HSE06 predicts that ordered Mg₀.₅Zn₀.₅S (space group I4̄2d) (uniaxial [110] strain of +3%) has an atomic volume of 21.5 A^3/atom.
PBEsol+D3(BJ) predicts that CdMg₂S₄Zn (space group I4̄) has a theoretical E_gap of 2.26 eV.
GGA-PBEsol predicts that Nb₄Si₄TaTi (space group P4/m) (under biaxial strain of +1% in the (001) plane) has an average DOS within approximately ±0.2 eV of the Fermi level of 0.570 states/eV per atom, an E_strain of 3.538 meV per atom and a mean in-plane stress σ∥ (positive = tensile) of 3.645 GPa.
HSE06 predicts that C₄Hf₃Ta (space group Cmmm) has a theoretical E_gap of 0.00 eV.
r²SCAN+D3(BJ) gives AgH₄MoNS₄ (space group I4̄) an atomic volume of 16.3 A^3/atom.
r²SCAN predicts that MoTaTi₂W₂ (space group Amm2) has an e-ph coupling constant of 0.714 and a conduction-electron mean free path at room temperature of 4.402 nm.
r²SCAN gives RbSrRhF6 (space group P312) (remark: without LO-TO splitting) a maximum zone-center phonon frequency (no LO-TO splitting) of 521 1/cm.
r²SCAN predicts that FeCoSi2 (space group P4/mmm) has a net magnetic moment μ of 0.29 μ_B/atom.
r²SCAN+D3(BJ) predicts that PtS₃SeTi (space group P3m1) (under biaxial strain of -1.6% in the (0001) plane) has an E_strain of 5.778 meV per atom and a mean in-plane stress σ∥ (positive = tensile) of -2.953 GPa.
GGA-PBEsol predicts that Cd₂Hg₂S₅Zn (space group I4̄m2) has a bulk modulus B of 64 GPa.
GGA-PBEsol gives Hf3Te2 (space group I4/mmm) (+3% uniaxial strain along [100]) an average DOS within approximately ±0.2 eV of the Fermi level of 0.495 states/eV per atom.
LDA gives CLiSc (space group F4̄3m) an elastic modulus C44 of 50.19 GPa, a polycrystalline Poisson's ratio ν (Hill average) of 0.254, a polycrystalline P-wave velocity of 8.463 km s⁻¹, a vt (polycrystal) of 4.859 km s⁻¹ and a θD from elastic constants of 704.9 K.
GW (G0W0@PBE) predicts that cadmium diarsenide (CdAs₂) (space group I4₁22) has a theoretical E_gap of 0.65 eV. Experiment gives it a band gap of 1.0 eV (approximate value, crystalline).
r²SCAN gives NaAgLiRhH6 (space group P3m1) a calculated density of 3.510 g/cm³, an average nearest-neighbor distance of 1.795 Å, a unit cell dimension a of 5.160 Å, a lattice constant c of 5.062 Å, an average distance from Na to its 9 nearest neighbors of 2.530 Å and an average distance from Ag to its 9 nearest neighbors of 2.494 Å.
evGW@r²SCAN gives BaMg₂O₈Sb₂ (space group R3̄) (cell parameters taken from BaMg₂As₂O₈) a theoretical E_gap of 5.47 eV.
r²SCANh gives Al₃As₅B₂ (space group R3m) (under biaxial strain of +1.2% in the (101̄0) plane) an atomic volume of 19.4 A^3/atom.
MEAM (force field) gives B2 CuPd (-1.5% (111) biaxial strain, out-of-plane dimension fixed) a lowest zone-center optical phonon frequency (negative if imaginary) of 179.7 1/cm.
r²SCAN gives Al₂GaP₂Sb (space group I4̄m2) (remark: without LO-TO splitting) a maximum zone-center phonon frequency (no LO-TO splitting) of 422 1/cm.
TASK gives r-boron nitride (under biaxial strain of +1% in the (0001) plane) a theoretical smallest direct gap of 6.251 eV. When BN (hexagonal (layered), P63/mmc) is measured, the smallest direct gap is 6.42 eV (film, 300 K, photocurrent excitation spectroscopy).
HSE06 predicts that Hf₃InV₂ (space group Cmmm) has an average DOS within approximately ±0.2 eV of the Fermi level of 0.274 states/eV per atom, a spin polarisation near the Fermi level of -72.69 % and a highest spin magnetic moment among all atomic sites of 2.441 μB.
MACE-MPA-0 (machine-learned potential) gives CaO₅Zn₄ (space group I4/mmm) (remark: without LO-TO splitting) a maximum zone-center phonon frequency (no LO-TO splitting) of 534 1/cm.
HSE06 gives Au2In2CuSb (space group R3m) a theoretical E_gap of 0.00 eV.
MACE-MPA-0 (machine-learned potential) predicts that Bi₃Ga₃Se₂Te₄ (space group P1̄) has a VRH shear modulus G of 16.00 GPa, a modulus of elasticity (Hill average) of 40.43 GPa, a highest phonon frequency at q = 0 for the cell used in the calculation of 115.5 1/cm, an enthalpy of mixing ΔH_mix from the R3̄m end members GaBiTe₂ and GaBiSe₂ of 8.302 meV per atom, a polycrystalline Poisson's ratio ν (Hill average) of 0.263 and a polycrystalline P-wave velocity of 2.705 km s⁻¹.
GGA-PBEsol gives ordered GaP₀.₅Sb₀.₅ (space group I4̄2d) a lowest zone-center optical phonon frequency (negative if imaginary) of 66.36 1/cm, a lattice thermal conductivity at room temperature, averaged over x, y and z of 20.84 W m⁻¹ K⁻¹, a κL perpendicular to c at room temperature of 21.58 W m⁻¹ K⁻¹, a κL,c(300 K) of 19.34 W m⁻¹ K⁻¹ and an orientation-averaged phonon thermal conductivity at room temperature for isotopically pure material of 21.55 W m⁻¹ K⁻¹.